{"formula": "Ga4Se3S", "sg": "P21/m", "xc": "r²SCAN+rVV10", "G-modulus [GPa]": 20, "Young modulus [GPa]": 50}
{"formula": "CdZnTe2", "sg": "I-42d", "xc": "r2SCAN meta-GGA", "ε_elec from r2SCAN": 7.71}
{"formula": "LiVO(PO4)·2H2O", "sg": "Cmce", "xc": "r²SCAN+DMFT at 600 K with no U on the anions, paramagnetic, at long wavelengths", "zero-frequency electronic refractive index n(0) within DMFT": 1.742}
{"formula": "Ba2LuBiO6", "sg": "R-3", "xc": "r²SCANh, of the electrons alone, at long wavelengths", "refractive index anisotropy (Δn)": 0.010, "refractive index n": 2.063}
{"formula": "NaLaSe4", "sg": "P4/nbm", "case": "temperature: 600, carriers: electrons, doping: 19", "xc": "r2SCAN meta-GGA", "polar optical phonon scattering rate of electrons in the pure crystal at 600 K [per ps]": 253.7, "electron deformation potential [eV]": 0.9, "ion-clamped dielectric constant passed to AMSET": 7.1}
{"formula": "Na2GeSe3(11-1)", "sg": "P21/c", "xc": "r2SCAN meta-GGA", "surface energy σ [J/m^2]": 0.29}
{"formula": "Zr4CuGe", "sg": "I422", "xc": "PBEsol with the coupling to phonons", "Sommerfeld coefficient [mJ/(mol K²)]": 27.46}
{"formula": "CaTeO4 (calcium tellurate)", "sg": "Pbcn", "xc": "r2SCAN meta-GGA", "formation energy per atom [eV atom⁻¹]": -1.99}
{"formula": "MgCdO2", "sg": "R-3m", "xc": "r2SCAN meta-GGA", "ε_elec from r2SCAN": 4.18}
{"formula": "Mn2V3O8", "sg": "C2/m", "xc": "r²SCAN+U", "formation energy per atom [eV atom⁻¹]": -2.35}
{"formula": "CsNa2BN2", "sg": "I4/mmm", "xc": "HSE06 hybrid DFT", "formation energy per atom [eV atom⁻¹]": -0.48}
{"formula": "TaVW", "sg": "Imma", "xc": "r²SCAN+rVV10", "bulk modulus B0 [GPa]": 248}
{"formula": "B2 ScAl(100)", "sg": "Pm-3m", "xc": "r2SCAN meta-GGA", "surface energy σ [J/m^2]": 1.61}
{"formula": "V4Ga2N", "sg": "I41/amd", "xc": "r2SCAN meta-GGA", "formation energy per atom [eV atom⁻¹]": -0.57}
{"formula": "RuP4 (ruthenium tetraphosphide)", "sg": "C2221", "xc": "Boltzmann equation in r²SCAN", "relative coherence contribution to the lattice thermal conductivity at 300 K (BTE, r2SCAN) [%]": 0.33, "ratio of largest to smallest principal lattice thermal conductivity at 300 K from the phonon Boltzmann equation at the r²SCAN level": 1.37, "lowest directional κL at 300 K (r2SCAN, phonon BTE) [W m-1 K-1]": 23.18, "mean fractional phonon linewidth at T = 300 K from r²SCAN Boltzmann transport calculations [%]": 0.32, "κl,avg at T = 300 K (r²SCAN) [W m-1 K-1]": 27.5}
{"formula": "Sc5Sn4", "sg": "Cmce", "xc": "r2SCAN meta-GGA", "phonon-limited resistivity along the most conductive direction at 300 K [uOhm cm]": 30.68}
{"formula": "LaTe2 (lanthanum ditelluride)", "sg": "Pma2", "case": "(210)-oriented surface", "xc": "r²SCAN+rVV10", "surface energy σ [J/m^2]": 0.59}
{"formula": "Mg2Ni2Sn(110)", "sg": "Immm", "case": "no spin", "xc": "r²SCAN+rVV10", "surface energy σ [J/m^2]": 1.30}
{"formula": "chalcopyrite zinc silicon diarsenide", "xc": "HSEsol", "theoretical lowest direct bandgap [eV]": 1.66, "theoretical band gap including spin-orbit coupling [eV]": 1.59, "ρ_calc [g/cm3]": 4.79, "E_hull (compound itself excluded from the hull) [meV/atom]": -106, "expt.": "smallest direct gap 2.13 eV (300 K, A transition, electroreflectance), band gap 1.7 eV, density 4.7 g/cm³ (chalcopyrite)"}
{"formula": "YMoN3", "sg": "C2/c", "xc": "r2SCAN meta-GGA", "energy separation to the next conduction band at the CBM [eV]": 0.24, "smallest separation ΔE_min to the next band for near-edge hole states [eV]": 0.13, "mh* along the lightest direction [m₀]": 0.54, "mh* along the heaviest direction [m₀]": 2.70, "magnitude of the exchange splitting of the valence band edge [eV]": 0.00, "separation ΔE between the top valence band and the next lower band at the hole band edge [eV]": 0.26}
{"formula": "Sr2Si3", "sg": "Cmcm", "xc": "r2SCAN meta-GGA", "theoretical band gap [eV]": 0.00}
{"formula": "SrBON(11-20)", "sg": "R-3c", "xc": "r2SCAN meta-GGA", "surface energy σ [J/m^2]": 1.12}
{"formula": "fergusonite neodymium orthoniobate", "case": "temperature: 300, grain: 20", "xc": "Boltzmann equation in PET-OMat, on a structure that the potential relaxed and DFT didn't", "MLIP-BTE fraction of phonon thermal conductivity arising from intermode tunneling at 300 K [%]": 10.73, "4-phonon scattering normalised by total scattering for heat-transporting modes at 300 K (phonon Boltzmann equation, MLFF) [%]": 3.6, "phonon mean free path at which the normalized cumulative κL reaches 0.5 (BTE with an MLFF, T = 300 K) [nm]": 10.7, "a-axis lattice thermal conductivity at 300 K (BTE, machine-learned potential) [W m-1 K-1]": 4.13, "lattice thermal conductivity along the b axis at 300 K from the Boltzmann transport equation with a machine-learning potential [W m-1 K-1]": 4.13, "c-axis κ_lat at 300 K from Boltzmann transport with a machine-learned force field [W m-1 K-1]": 2.81}
{"formula": "spinel ZnIn2O4", "sg": "Fd-3m", "xc": "r2SCAN meta-GGA", "r2SCAN-BTE phonon thermal conductivity at 300 K, maximised over all directions [W m-1 K-1]": 18.20}